Simulation summary

Ba4 O10 Pt1 Ti2 (No. 64) / DFT (r2SCAN) / theoretical largest energy gap near the Fermi level: 2.441 eV / theoretical E_gap (HOMO-LUMO): 2.441 eV
KIn4 (I4/mmm), (100) surface, 7.4 Å film / DFT (PBE) / N(E) within ~0.2 eV of E_F: 0.621 states/eV per atom
Cl3 Cs2 Li1 (No. 11) / DFT (PBE) / lattice constant a: 4.289 Å / b lattice parameter: 7.877 Å / unit-cell edge length c: 11.90 Å
ordered Ge0.375Sn0.5Si0.125 (No. 8) / GFN1-xTB (tight binding) / energy relative to the composition-weighted average of Ge3Si5 and Ge3Sn5 in their Cm forms: 4.485 meV atom⁻¹
(11-20) anti-CdCl2-type Cs2O surface, 10.3 Å thick film / BLYP / electron affinity: 0.49 eV [measured: Cs2O (R-3m): electron affinity 0.6 eV]
YIn2N3 (Immm), (010) surface, 9.6 Å film / PBE0@PBE / electron affinity: 3.02 eV
Mg17La2 (P63/mmc), In substituting for Mg (12-fold site), 1 in 34 / LAK / N(E) within ~0.4 eV of E_F: 0.375 states/eV per atom
Na2Nb4O11 (C2/m), Cu substituting for Na, 1 in 4 / DFT (PBEsol) / energy of substitution: 3.24 eV
B1 Mo1 W1 (No. 156), neutral V_B, calculated in a cell of 27 atoms / DFT (r2SCAN) / N(E) within ~0.4 eV of E_F: 0.459 states/eV per atom
ordered Mg0.25Zn0.625Cd0.125O (No. 1) / DFT (PBEsol) / heat of formation: -1.71 eV per atom
(11-20) Al1 Cu2 Ni1 surface (No. 166), 6.5 Å thick film / DFT (r2SCAN) / work function Φ: 4.50 eV
Al1 Ga4 In2 O12 Sc1 (No. 1) / DFT (PBEsol) / energy relative to the composition-weighted average of InGa2AlO6 and InGa2ScO6 in their Cm forms: 1.567 meV atom⁻¹
(100) Au1 Ge1 Sc1 surface (No. 129), 11.9 Å thick film / DFT (PBEsol) (remark: doubtful: it includes the strain energy of another functional's geometry) / surface energy σ: 0.97 J/m^2
Al1 O3 Y1 (No. 148) / DFT (PBEsol) / harmonic mean of the directional hole effective masses: 1.646 m_e / polycrystalline shear modulus in the Voigt-Reuss-Hill approximation: 70.22 GPa / VRH Young's modulus: 186.3 GPa / C11: 304.2 GPa / C12: 158.9 GPa / C13: 104.9 GPa
(11-20) Ge4 La1 Sr1 surface (No. 191), 4.4 Å thick film / DFT (LDA) / surface energy σ: 0.81 J/m^2
Cd3 Se1 Te2 (No. 6), neutral Te_Se (site 2 of 2), 24-atom cell, μ_i = μ_i(pure element) / DFT (PBEsol) / E_f: 0.37 eV
KLiTe (P4/nmm), I substituting for Te, under -1% of biaxial strain in the (001) plane, 1 in 8 / DFT (r2SCAN) (remark: doubtful: it includes the strain energy of another functional's geometry) / energy of substitution: 1.72 eV
In3GaSe3S (P3m1), Si substituting for Ga, 1 in 4 / DFT (LDA) (remark: doubtful: it includes the strain energy of another functional's geometry) / energy of substitution: 1.56 eV
Mo1 S1 Te1 (No. 8) / PBE+D3(BJ) / theoretical E_gap: 0.66 eV
delafossite CuInO2 (No. 166) / hybrid DFT (HSE06) / theoretical E_gap: 1.68 eV
ordered Ga0.8Al0.2As (No. 82) / DFT (PBEsol) / lattice constant a: 8.996 Å / unit-cell edge length c: 5.689 Å / mass per unit volume: 4.909 g cm⁻³ / average distance from each atom to its closest neighbor: 2.462 Å / shortest interatomic distance d_min: 2.459 Å
(100) Be2 Ge1 Li1 Pb1 surface (No. 129), 7.9 Å thick film / DFT (PBEsol) / work function Φ: 3.76 eV
Al6 C3 N2 (No. 166), neutral V_N, calculated in a cell of 33 atoms / DFT (PBE) (remark: doubtful) / net μ_spin per cell: 0.052 μB / largest local spin magnetic moment μ_spin: 0.002 μB
As5 Ga3 In3 Sb1 (No. 8) / DFT (LDA) / heat of formation: -0.22 eV per atom
Ga2 In1 N3 (No. 146), P_N (site 1 of 4), 1 in every 12 substituted / DFT (r2SCAN) / lattice constant a: 5.836 Å / unit-cell edge length c: 16.33 Å / average bond length at the dopant site (4 nearest neighbors): 2.332 Å / ΔV_atom/V_atom: 4.843 %
O4 P1 Sb1 (No. 11) / PBE+D3(BJ) / harmonic mean of the directional hole effective masses: 0.880 m_e
Ba1 Cd1 Ge4 Si1 Sr2 (No. 8) / DFT (LDA) / N(E) within ~0.4 eV of E_F: 0.278 states/eV per atom
Ni2AuIn2 (P3m1) / MACE-MPA-0 (machine-learned potential) / mean atomic volume: 17.5 Å^3/atom
Ca2PI (R-3m), (11-20) surface, 8.6 Å film / DFT (PBE) / theoretical lowest direct bandgap: 1.494 eV
GeSn2N4 (Pm) / RPBE (remark: doubtful: it includes the strain energy of another functional's geometry) / heat of formation: 0.38 eV per atom
NaBiTi2O6 (C2/m) / DFT (PBE) / mean clamped-ion dielectric constant: 4.551 / directionally averaged long-wavelength refractive index: 2.133 [measured: Na0.5Bi0.5TiO3 (alloy, R3c): refractive index 2.346 (film, at 2066 nm, ellipsometry)]
ordered Ge1.5Si1.5N4 (No. 6), neutral V_Ge (site 2 of 3), calculated in a cell of 28 atoms / DFT (r2SCAN) / net μ_spin per cell: 4 μB